DyPS4 (I41/acd): calculated and measured properties

Volume
- calculated, r2SCAN: 22.82 Å³/atom
- expt.: 22.92 Å³/atom (diffraction)